Calculated properties

crystal & space group & observed & method & result \\
\hline
AsO₁₀Ta₂V & Cm & - & r2SCAN & calculated VBM–CBM gap 3.21 eV \\
Br₂FFe & C2/c & - & r2SCAN+U+rVV10 & density ρ 4.29 g/cm³; E_compound − E_competing phases 104 meV per atom \\
AlHSiSr & P3m1 & - & r2SCAN+rVV10 & volume 18.9 A^3/atom \\
LiFeBr4 & P21/c & - & r2SCAN+rVV10 & volume 27.8 A^3/atom \\
Mn₂O₅Sb₂ & C2 & - & r2SCAN+U & volume 17.8 A^3/atom \\
Cu₃MoCl₆ (copper molybdenum chloride) & P31m & - & r2SCAN+rVV10 & volume 21.0 A^3/atom \\
NiCo2O4 & P21/m & NiCo2O4 (spinel, Fd-3m): saturation moment per atom = 0.214 μB (0 K) & r2SCAN+U & maximum local magnetic moment 2.79 μ_B; magnetisation μ_0M 0.00 T; magnetic energy difference ΔE = E_other − E_FM (lowest-energy other order) -85 meV per magnetic atom \\
CaCdH₄O₈Si₂ & P1 & - & PBEsol & total magnetic moment per atom 0.00 μB per atom \\
intermetallic EuZnIn & P6₃/mmc & EuZnIn (alloy, Imma): saturation moment per atom = 2.333 μB (in a saturating field, 5 K, magnetisation) & r2SCAN & total magnetic moment per atom 2.37 μB per atom \\
Zn2P2S6 & P-1 & - & HSE06 & calculated lowest direct bandgap 3.93 eV \\
Rb₂AuInI₆ (rubidium gold indium iodide) & C2/m & - & r2SCAN+rVV10 & density ρ 5.06 g/cm³; E_compound − E_competing phases 57 meV per atom; cohesive energy per atom 2.57 eV per atom \\
H₂Mg₃O₁₀S₂ & C2/m & - & HSE06 & calculated VBM–CBM gap 7.75 eV \\
Y3ThPSe5 & P21/m & - & r2SCAN+rVV10 & formation energy per atom -2.06 eV per atom \\
YAuO₂ (yttrium gold oxide) & P6₃/mmc & - & r2SCANh & total magnetic moment per atom 0.00 μB per atom \\
SrPtAs (strontium platinum arsenide) & P6₃/mmc & - & r2SCAN & formation energy per atom -1.15 eV per atom \\
Heusler GeLiNi₂ & - & - & r2SCAN & incompressibility 148 GPa \\
CoFeCl₅ (cobalt iron chloride) & C2/m & - & r2SCAN+U & volume 23.6 A^3/atom \\
half-Heusler TiPtSn & F-43m & - & HSE06 & calculated lowest direct bandgap 2.17 eV \\
Sb2S3 & Cm & Sb2S3 (Pnma): volume = 24.33 Å³/atom (225 K, diffraction) & r2SCAN+rVV10 & volume 28.3 A^3/atom \\
LaCuO₂ (lanthanum copper oxide) & Pa3̄ & LaCuO2 (R-3m): volume = 18.10 Å³/atom (diffraction) & PBE & volume 15.2 A^3/atom \\
ThNiP (thorium nickel phosphide) & P2₁3 & - & r2SCAN & volume 18.5 A^3/atom \\
EuTe & P63/mmc & EuTe (Fm-3m): density = 6.48 g/cm³ & PBE & density ρ 6.56 g/cm³; E_compound − E_competing phases 33 meV per atom; cohesive energy per atom 3.84 eV per atom; N(E_F) 0.29 per eV per atom \\
RbAgO₂ (rubidium silver oxide) & Cmcm & - & r2SCAN & incompressibility 32 GPa \\
ordered ZrI₁.₅Cl₀.₅ & P2₁/m & - & HSE06 & calculated lowest direct bandgap 0.51 eV \\